| formula | space group | case | method | remark | result | lab value |
|---|---|---|---|---|---|---|
| rocksalt ZrN | Fm3̄m | - | PBE | - | density of states within about 0.2 eV of the Fermi level 0.339 states/eV per atom; mean Fermi velocity 10.06 10⁵ m/s; shear modulus (Hill average) 150.8 GPa; Young's modulus (Hill average) 376.7 GPa; elastic constant C11 533.9 GPa; elastic constant C12 108.4 GPa | shear modulus 153 GPa (rock salt, average shear modulus), Young's modulus 392 GPa (polycrystal, sound velocity), C11 471 GPa (rock salt), C12 88 GPa (rock salt) |
| Mg₂SnSiO₆ | Cm | - | vdW-DF-cx | doubtful | hole mass (harmonic mean over directions) 5.545 m_e | - |
| MgZnO₂ | Pmn2₁ | uniaxial [010] strain of +1% | PBE | - | calculated band gap 1.75 eV | Mg0.5Zn0.5O (alloy): band gap 4.5 eV (film) |
| antifluorite Li2Se | Fm-3m | - | PBEsol | - | hole mass (harmonic mean over directions) 0.559 m_e | - |
| In₅AlP₂Sb₄ | P3m1 | - | PBEsol | doubtful: it includes the strain energy of another functional's geometry | formation energy -0.08 eV per atom | - |
| HfW₂VO₈ | P4̄m2 | - | HSE06 | - | calculated band gap 0.00 eV | - |
| NbZrTaO₆ | P3m1 | - | MACE-MPA-0 (machine-learned potential) | - | shear modulus (Hill average) 75.31 GPa; Young's modulus (Hill average) 206.3 GPa; elastic constant C11 372.0 GPa; elastic constant C12 194.9 GPa; elastic constant C13 233.7 GPa; elastic constant C33 312.3 GPa | - |
| YAlN₂ | P3m1 | - | PBEsol | - | formation energy -1.33 eV per atom | - |